First-principles data

rev-vdW-DF2 run on S [Cmme] finished: mean atomic volume = 24.1 A^3/atom [lab value: S (Fddd): volume = 25.76 Å³/atom (298 K, diffraction)]
r²SCAN run on AuAlI4 [I-4] (remark: without LO-TO splitting) finished: highest-frequency Γ mode without LO–TO splitting = 324 cm⁻¹
HSE06 run on Ga2Al3As3Sb2 [Imm2], +3% biaxial strain in the (001) plane, other dimensions held (remark: without LO-TO splitting) finished: highest-frequency Γ mode without LO–TO splitting = 348 cm⁻¹
PBEsol run on Sr2BiTaO6 [R-3] finished: mean atomic volume = 14.7 A^3/atom
PBEsol run on CsRb7Te4 [Pm] finished: mean high-frequency relative permittivity = 4.134, n_∞ (orientational average) = 2.033
r²SCAN+D3(BJ)-ATM run on Hf2ZrS2Se2Te2 [C2/m] finished: calculated electronic band gap = 0.00 eV
r²SCAN+D3(BJ) run on VWMo2S6Se2 [P1] finished: ΔH_f = -0.96 eV per atom
SCAN0 run on SrPbSeO6 [P312] finished: calculated electronic band gap = 4.03 eV
MS-PBEl run on WCo [Pmma] finished: mean atomic volume = 12.8 A^3/atom
r²SCAN run on Pb7S2Se3Te2 [R3m] finished: harmonic average of the effective mass of holes over crystal directions = 0.982 m_e
optPBE-vdW run on HgZn5S6 [C222] finished: ΔH_f = -0.79 eV per atom
mTASK run on Mg2ZnBN3 [P6_3/mmc] finished: electron band mass = 0.24 m_e
r²SCAN run on germanium diarsenide (GeAs2) [Pa-3] finished: lowest optical phonon frequency at Γ (imaginary shown as negative) = 62.01 cm⁻¹
N12 run on Bi2ScAlO6 [R3], +1.5% biaxial strain in the (0001) plane finished: mean high-frequency relative permittivity = 5.695, n_∞ (orientational average) = 2.386, extraordinary minus ordinary refractive index = -0.078
r²SCAN+D3(BJ)-ATM run on SrGeSeO6 [P312] finished: mean atomic volume = 12.5 A^3/atom
r²SCAN run on Ta5NbN10 [Amm2] finished: mean atomic volume = 12.8 A^3/atom
r²SCAN run on LiSnH [P2_1/m] finished: mean atomic volume = 17.1 A^3/atom
N12 run on CsRbPdCl4 [Pmmm] (remark: without LO-TO splitting) finished: highest-frequency Γ mode without LO–TO splitting = 317 cm⁻¹
r²SCAN run on PbSnZn2Te4 [C2/m] finished: lowest optical phonon frequency at Γ (imaginary shown as negative) = -48.31 cm⁻¹
HSE06 run on In2Ga4Sb5P [Cm] finished: calculated electronic band gap = 0.24 eV
r²SCAN run on GaIn4As3Sb2 [R3m] finished: lowest optical phonon frequency at Γ (imaginary shown as negative) = 28.33 cm⁻¹
HSEsol+SOC run on BaLu2O3 [P-3m1] (remark: without LO-TO splitting) finished: highest-frequency Γ mode without LO–TO splitting = 432 cm⁻¹
r²SCAN+rVV10 run on Ga2PSb [R3m] finished: mean atomic volume = 24.1 A^3/atom
PBEsol run on LiCuGa2Se4 [I-42m] finished: c13 = 43.82 GPa, c33 = 76.26 GPa, c44 = 29.86 GPa, polycrystalline Poisson's ratio ν (Hill average) = 0.312, longitudinal wave speed c_L in a polycrystal = 4.171 km/s, shear sound speed (polycrystalline) = 2.179 km/s
r²SCAN run on Cd4Zn2SeS3Te2 [C2], -4.5% biaxial strain in the (001) plane finished: energy relative to the unstrained structure = 21.12 meV atom⁻¹, avg. in-plane stress (+ = tension) = -2.936 GPa
PBEsol run on In2Al5As4Bi3 [R3m], +0.8% uniaxial strain along [1-100] finished: energy relative to the unstrained structure = 0.399 meV atom⁻¹, uniaxial stress (tension positive) = 0.572 GPa
PBEsol run on GaB3N3As [R3m], on the lattice of AlB3N3As finished: near-Fermi-level density of states (DOS, window half-width ≈ 0.2 eV) = 0.099 states/eV per atom
rev-vdW-DF2 run on Sb2Se2Te [R-3m], -2% uniaxial strain along [0001] finished: average lateral strain = 0.521 %
vdW-DF3-opt1 run on HfNb2 [P-6m2] (remark: without LO-TO splitting) finished: highest-frequency Γ mode without LO–TO splitting = 193 cm⁻¹
r²SCAN run on SrCuTeF [P4/nmm], +1.2% uniaxial strain along [100] finished: lattice parameter c = 9.130 angstrom, density ρ = 5.950 g/cc, nearest-neighbor distance averaged over all atoms = 2.580 angstrom, minimum distance from Cu to its nearest neighbors = 2.655 angstrom, maximum distance from Cu to its first-shell neighbors = 3.017 angstrom, average lateral strain = -0.380 % [lab value: unstrained SrCuTeF (P4/nmm): a = 4.247, c = 9.2 Å (diffraction cell quoted from ICSD entry 183708)]
PBEsol run on Ni2Ag5 [C2/m] finished: bulk modulus = 139 GPa
HLE16 run on Sr2ZnO2Br2 [C2/m] finished: harmonic average of the effective mass of holes over crystal directions = 2.535 m_e